## MgCd2ZnS4 in P3m1, neutral S vacancy (next to 1 Cd and 3 Mg), 32-atom cell
PBEsol results
calculated widest gap near the Fermi level: 1.674 eV
calculated gap between filled and empty levels: 1.674 eV

## monoclinic TaNbO$_{5}$ in Pm
HSE06@PBE results
calculated widest gap near the Fermi level: 3.647 eV
calculated gap between filled and empty levels: 3.647 eV

## ZnGeN2 in R3m, neutral Zn vacancy, under -0.8% of biaxial strain in the (0001) plane (on the ordered crystal's own axes), 28-atom cell
PBE0 results
calculated widest gap near the Fermi level: 1.754 eV
calculated gap between filled and empty levels: 1.754 eV
net spin moment of the cell: 1.999 μB
largest spin moment on one atom: 0.404 μB
observed: undoped ZnGeN2 (beta-NaFeO2-type orthorhombic, Pna21): band gap 3.4 eV (powder, UV-vis diffuse reflectance)

## KO4I in I41/a, Se substituting for I, 1 in 4
HSE06@PBE results
calculated widest gap near the Fermi level: 2.637 eV
calculated gap between filled and empty levels: 1.001 eV
net spin moment of the cell: 1 μB
largest spin moment on one atom: 0.145 μB

## Al5P3As2 in R3m
HSE06 results
calculated widest gap near the Fermi level: 2.058 eV
calculated gap between filled and empty levels: 2.058 eV

## tetragonal SiO$_{2}$ in I$\bar{4}$, B incorporated on the Si sublattice (B$_{Si}$), 1/12 substitution
HSE06@PBE results
calculated widest gap near the Fermi level: 6.057 eV
calculated gap between filled and empty levels: 1.034 eV
net spin moment of the cell: 1 μB
largest spin moment on one atom: 0.168 μB
observed: undoped SiO2 (phase not stated): band gap 8.8 eV (approximate value)

## FeTeSe in Pmn21
HSE06 results
calculated widest gap near the Fermi level: 1.469 eV
calculated gap between filled and empty levels: 1.469 eV

## rock-salt ZnO in Fm-3m, S substituting for O, 1 in 16
HSE06@PBE results
calculated widest gap near the Fermi level: 2.169 eV
calculated gap between filled and empty levels: 2.169 eV
observed: undoped ZnO (phase not stated): band gap 3.37 eV (direct, bulk, approximate)

## monoclinic ordered Ga$_{1.5}$Al$_{0.5}$O$_{3}$ in Cm, S incorporated on the O sublattice (S$_{O}$) (site 2 of 6), 1/18 substitution
HSE06@PBE results
calculated widest gap near the Fermi level: 2.802 eV
calculated gap between filled and empty levels: 2.802 eV
observed: Ga1.5Al0.5O3 (alloy, monoclinic beta, C2/m): band gap 5.15 eV (film, XPS energy loss onset)

## Ga2CS in R3m
HSE06@PBE results
calculated widest gap near the Fermi level: 1.663 eV
calculated gap between filled and empty levels: 1.663 eV

## tetragonal CuAgBr$_{2}$ in P$\bar{4}$m2
AM05 results
calculated widest gap near the Fermi level: 0.465 eV
calculated gap between filled and empty levels: 0.465 eV

## monoclinic LuScTa$_{2}$O$_{8}$ in C2
r2SCAN results
calculated widest gap near the Fermi level: 4.378 eV
calculated gap between filled and empty levels: 4.378 eV

## orthorhombic LaScAl$_{2}$O$_{6}$ in Imm2, Ge incorporated on the Al sublattice (Ge$_{Al}$), 1/8 substitution
r2SCAN results
calculated widest gap near the Fermi level: 4.139 eV
calculated gap between filled and empty levels: 0.000 eV

## Mg3SSe2 in P-3m1, Al substituting for Mg (next to 6 Se), 8.33% Al
PBEsol+D3 results
calculated widest gap near the Fermi level: 0.856 eV
calculated gap between filled and empty levels: 0.000 eV

## C in Fd-3m, O substituting for C, 1 in 54
HSE06@PBE results
calculated widest gap near the Fermi level: 1.658 eV
calculated gap between filled and empty levels: 1.414 eV
observed: undoped C (diamond, Fd-3m): band gap 5.5 eV (298 K)

## orthorhombic ordered Hf$_{0.5}$Ti$_{0.5}$O$_{2}$ in P2$_{1}$2$_{1}$2, Nb incorporated on the Ti sublattice (Nb$_{Ti}$), 1/4 substitution
HSE06 results
calculated widest gap near the Fermi level: 3.462 eV
calculated gap between filled and empty levels: 0.494 eV
net spin moment of the cell: 1 μB
largest spin moment on one atom: 0.661 μB
observed: Hf0.5Ti0.5O2 (orthorhombic, Pbcn): optical gap 3.42 eV (film, annealed, indirect allowed transition, XPS Hf:Ti 0.38:0.62, optical absorption)

## monoclinic YSc$_{4}$N$_{5}$ in C2/m
HSE03 results
calculated widest gap near the Fermi level: 0.770 eV
calculated gap between filled and empty levels: 0.770 eV

## tetragonal ordered Si$_{0.5}$Ge$_{0.25}$Sn$_{0.25}$ in P$\bar{4}$m2, P incorporated on the Ge sublattice (P$_{Ge}$), 1/8 substitution
SCAN results
calculated widest gap near the Fermi level: 0.240 eV
calculated gap between filled and empty levels: 0.000 eV

## anatase-type ZrO$_{2}$, neutral vacancy on the O sublattice (V$_{O}$), periodic cell with 30 atoms
PBE0@PBE results
calculated widest gap near the Fermi level: 4.018 eV
calculated gap between filled and empty levels: 2.539 eV
observed: undoped ZrO2 (P21/c): band gap 5.5 eV

## rhombohedral ordered InP$_{0.5}$As$_{0.5}$ in R3m
r2SCAN results
calculated widest gap near the Fermi level: 0.473 eV
calculated gap between filled and empty levels: 0.473 eV

## HfZr3O8 in Amm2, Sc substituting for Zr (site 1 of 2), 1 in 6
LDA results
calculated widest gap near the Fermi level: 3.949 eV
calculated gap between filled and empty levels: 0.000 eV

## ReMo2TaS8 in Pmm2
LDA results
calculated widest gap near the Fermi level: 0.609 eV
calculated gap between filled and empty levels: 0.609 eV

## tetragonal Mg$_{2}$SnSiN$_{4}$ in I$\bar{4}$, neutral Mg-on-Si antisite (Mg$_{Si}$), periodic cell with 40 atoms
PBEsol results
calculated widest gap near the Fermi level: 1.944 eV
calculated gap between filled and empty levels: 0.000 eV

## rhombohedral ordered PbS$_{0.5}$Se$_{0.5}$ in R$\bar{3}$m
r2SCAN results
calculated widest gap near the Fermi level: 0.739 eV
calculated gap between filled and empty levels: 0.739 eV
observed: PbS0.5Se0.5 (alloy, Fm-3m): band gap 0.33 eV (300 K)